Computed values

Compound	Space group	System	Theory	Remark	Result	measured
SnGeSeTe	P4mm, tetragonal	-	TPSS	doubtful: it includes the strain energy of another functional's geometry	formation energy per atom -0.27 eV/atom	-
SnGeBi2Sb2Se8	-	freestanding sheet	DFT (PBEsol)	-	formation energy per atom -0.28 eV/atom	-
HfTi3N4	R-3m, rhombohedral	-	r2SCAN meta-GGA	doubtful: the average over energy may be far from the value at the Fermi level itself, and can even change the other way	density of states within about 0.4 eV of the Fermi energy 0.387 states/eV per atom	-
tetragonal SRO	I4/mcm, tetragonal	-	r2SCAN meta-GGA	-	density of states within about 0.4 eV of the Fermi energy 0.283 states/eV per atom; electron spin polarization in an energy window around E_F -73.49 %; largest single-site spin moment (m_max) 1.419 μB	SrRuO3 (Pnma): ordered moment = 1.4 μB (for Ru, at a low temperature, by neutron diffraction, on a powder)
titanium dioxide(B)	C2/m, monoclinic	(110) facet, 10.7 Å thick film	PET-OMat-S+D3(BJ) (machine-learned potential)	-	surface energy 0.87 J m-2	TiO2 (rutile, P42/mnm): mean surface energy = 2.2 J/m² (anhydrous surface)
Bi3SbSe2Te4	Cm, monoclinic	-	PET-MAD-S 1.6 (machine-learned potential)	-	G_Hill 12.22 GPa; Hill-averaged Young's modulus 30.66 GPa	-
Al2InGaSe4	-	neutral Se vacancy (VSe) (next to 2 Al and 1 Ga) in a sheet, supercell size: 32 atoms	DFT (PBE)	doubtful	conduction band minimum below the vacuum level 4.46 eV	-
face-centered cubic copper	-	(111) facet, 12.6 Å thick film	revPBE	doubtful: it includes the strain energy of another functional's geometry	surface energy 1.14 J m-2	Cu (fcc, Fm-3m): mean surface energy = 1.75 J/m²